Calculated properties

SrCaO4 (space group C2) was studied in DFT-PBEsol (remark: without LO-TO splitting), where its ω_max(Γ) equals 884 cm^-1.
Within vdW-DF-cx, Mg2SnZnO4 (space group Pmm2) (remark: without LO-TO splitting) is found to have an ω_max(Γ) of 526 cm^-1.
Within DFT-PBEsol, RbAgSiF6 (space group P312) (remark: without LO-TO splitting) is found to have an ω_max(Γ) of 686 cm^-1.
Within PET-OMAD-S (machine-learned potential), ScGaAl2N4 (scandium gallium aluminum nitride) (space group Cm) (remark: without LO-TO splitting) is found to have an ω_max(Γ) of 702 cm^-1.
Within DFT-PBEsol, CsNaPdO2 (cesium sodium palladium oxide) (space group C2/m) (remark: without LO-TO splitting) is found to have an ω_max(Γ) of 552 cm^-1.
Within PET-MAD-S 1.6 (machine-learned potential), LiZn2AlSe4 (lithium zinc aluminum selenide) (space group I-4) (remark: without LO-TO splitting) is found to have an ω_max(Γ) of 385 cm^-1.
BaIn2 (space group Imma) was studied in DFT-PBEsol (remark: without LO-TO splitting), where its ω_max(Γ) equals 141 cm^-1.
Within DFT-PBEsol, SrHN (space group I4mm) (remark: without LO-TO splitting) is found to have an ω_max(Γ) of 3274 cm^-1.
Experiment gives GaN (F-43m) at ambient pressure a highest zone-centre phonon of 552 cm⁻¹. Within DFT-PBEsol, GaN (gallium nitride) (space group R3m) (pressure: 7.5 GPa) (remark: without LO-TO splitting) is found to have an ω_max(Γ) of 734 cm^-1.
Within DFT-PBEsol, Ba2BiTaO6 (barium bismuth tantalum oxide) (space group R-3) (-1% (10-10) biaxial strain) (remark: without LO-TO splitting) is found to have an ω_max(Γ) of 765 cm^-1.
wurtz-kesterite Cu2ZnSiS4 (+1.5% biaxial strain in (001), no Poisson relaxation) was studied in DFT-r2SCAN (remark: without LO-TO splitting), where its ω_max(Γ) equals 493 cm^-1.
Within HISS, Hf2Mn3Ga intermetallic (space group R-3m) (+1% (0001) biaxial strain) (remark: without LO-TO splitting) is found to have an ω_max(Γ) of 331 cm^-1.
Ag2Al intermetallic (space group Cmmm) was studied in DFT-r2SCAN (remark: without LO-TO splitting), where its ω_max(Γ) equals 242 cm^-1.
BeCdZn2S4 (beryllium cadmium zinc sulfide) (space group Cm) was studied in DFT-PBEsol (remark: without LO-TO splitting), where its ω_max(Γ) equals 552 cm^-1.
Within DFT-r2SCAN, Ti2BN (space group Cmcm) (shear strain of +0.75% between the [100] and [010] directions) (remark: without LO-TO splitting) is found to have an ω_max(Γ) of 808 cm^-1.
Within DFT-PBEsol, GeS2 (space group Fdd2) (uniaxially strained by +1.6% along [010], zero transverse strain) (remark: without LO-TO splitting) is found to have an ω_max(Γ) of 427 cm^-1.
Cs4Na2Li2TeSe3 (space group Fmm2) (pressure: 1.5 GPa) was studied in DFT-r2SCAN (remark: without LO-TO splitting), where its ω_max(Γ) equals 304 cm^-1.
Within optPBE-vdW, SrCaAu2Ga2 intermetallic (space group P-3m1) (remark: without LO-TO splitting) is found to have an ω_max(Γ) of 188 cm^-1.
CaSn2Te3 (space group P-3m1) was studied in DFT-PBEsol (remark: without LO-TO splitting), where its ω_max(Γ) equals 185 cm^-1.
Sr4BiTe2Br (space group I4/mmm) was studied in r2SCAN+D4 (remark: without LO-TO splitting), where its ω_max(Γ) equals 130 cm^-1.
Within PET-OMAD-S+D3(BJ) (machine-learned potential), BF2 (space group P21/c) (remark: without LO-TO splitting) is found to have an ω_max(Γ) of 1395 cm^-1.
Hf3NbN3 (hafnium niobium nitride) (space group R3m) was studied in DFT-r2SCAN (remark: without LO-TO splitting), where its ω_max(Γ) equals 569 cm^-1.
Mg2AgZn3 intermetallic (space group R-3m) was studied in PET-OMat-S (machine-learned potential) (remark: without LO-TO splitting), where its ω_max(Γ) equals 264 cm^-1.
As measured, unstrained BAs (zinc blende, F-43m) has a highest zone-centre phonon of 697.7 cm⁻¹ (single crystal, Raman spectroscopy). Within DFT-HSE06, cubic BAs (space group F-43m) (uniaxial [001] strain of -3%) (remark: without LO-TO splitting) is found to have an ω_max(Γ) of 729 cm^-1.